r2SCAN predicts that Cs1 Mn1 O6 Ru1 (space group P3̄1m) has a cell volume per atom of 16.4 A^3/atom.

MACE-MPA-0 (machine-learned potential) gives ZrNbGe2 (space group P-6m2) (at 5 GPa) a cell volume per atom of 18.5 A^3/atom.

vdW-DF-cx gives Pd4 Ti3 (space group I4/mmm) a cell volume per atom of 15.2 A^3/atom.

r²SCAN+D3(BJ) gives C₁₈H₁₀Te₄ (space group P1̄) a cell volume per atom of 13.0 A^3/atom.

r2SCAN gives Al1 La1 O6 Pt1 (space group P312) (under biaxial strain of -3% in the (101̄0) plane) a cell volume per atom of 12.5 A^3/atom.

PBEsol predicts that Ag1 C2 Cs1 (space group P4₂/mmc) has a cell volume per atom of 29.1 A^3/atom.

PBEsol gives Ag1 F1 Ra1 S1 (space group P4/nmm) (uniaxial strain ε = +3% along [001]) a cell volume per atom of 21.6 A^3/atom.

vdW-DF-C09 gives Ni1 Ta2 (space group I4/mmm) a cell volume per atom of 15.2 A^3/atom. When Ni1 Ta2 (I4/mcm) is measured, the volume is 15.69 Å³/atom (diffraction).

MACE-MPA-0 (machine-learned potential) predicts that In5 N3 P2 (space group R3m) has a cell volume per atom of 19.9 A^3/atom.

rVV10 gives C₂₆H₁₂F₆P₂S₄ (space group P1̄) a cell volume per atom of 11.7 A^3/atom.

PET-OMat-S (machine-learned potential) gives Au3 Ba2 Ga4 Pd1 (space group P4̄m2) a cell volume per atom of 23.2 A^3/atom.

PET-OMat-S (machine-learned potential) gives C1 Fe1 Ga1 Lu2 (space group P4/mmm) a cell volume per atom of 16.8 A^3/atom.

TM predicts that Ag1 Au2 Pd2 Zn2 (space group C2/m) has a cell volume per atom of 15.3 A^3/atom.

PBEsol gives Fe3 Mn1 Ni1 Pd3 (space group Pmm2) a cell volume per atom of 12.8 A^3/atom.

PBEsol gives Co4 Ir3 Ru1 (space group Cm) a cell volume per atom of 12.1 A^3/atom.

MACE-MPA-0+D3(BJ) (machine-learned potential) predicts that C5 Fe1 O5 (space group C2/c) (pressurized to 2 GPa) has a cell volume per atom of 14.3 A^3/atom. As measured, C5 Fe1 O5 (C2/c) at ambient pressure has a volume of 16.01 Å³/atom (diffraction).

PET-OMat-S (machine-learned potential) predicts that Al1 Ga1 Ni3 Ta1 (space group P4mm) has a cell volume per atom of 12.9 A^3/atom.

PET-OMAD-S (machine-learned potential) predicts that B1 TiC (uniaxial strain ε = +1% along [110]) has a cell volume per atom of 9.9 A^3/atom. In experiments on unstrained TiC (Fm-3m), the volume is 10.13 Å³/atom (diffraction).

PBEsol predicts that La6BiSbO6 (space group Cm) has a cell volume per atom of 21.7 A^3/atom.

PBEsol predicts that Ag3 Ba4 Rh1 (space group R3̄m) has a cell volume per atom of 29.7 A^3/atom.

SevenNet-0 (machine-learned potential) predicts that Co1 Sc1 Zn1 (space group Imma) (under biaxial strain of +2% in the (100) plane) has a cell volume per atom of 15.4 A^3/atom.

AM05 predicts that Li1 Mo1 O4 Rb1 (space group P6₃) has a cell volume per atom of 18.7 A^3/atom.

r2SCAN predicts that Ga6 In1 P3 Sb4 (space group R3m) has a cell volume per atom of 25.9 A^3/atom.

LDA gives LaGa2 (space group P6/mmm) a cell volume per atom of 22.5 A^3/atom. In experiments on it, the volume is 23.72 Å³/atom (293 K, diffraction).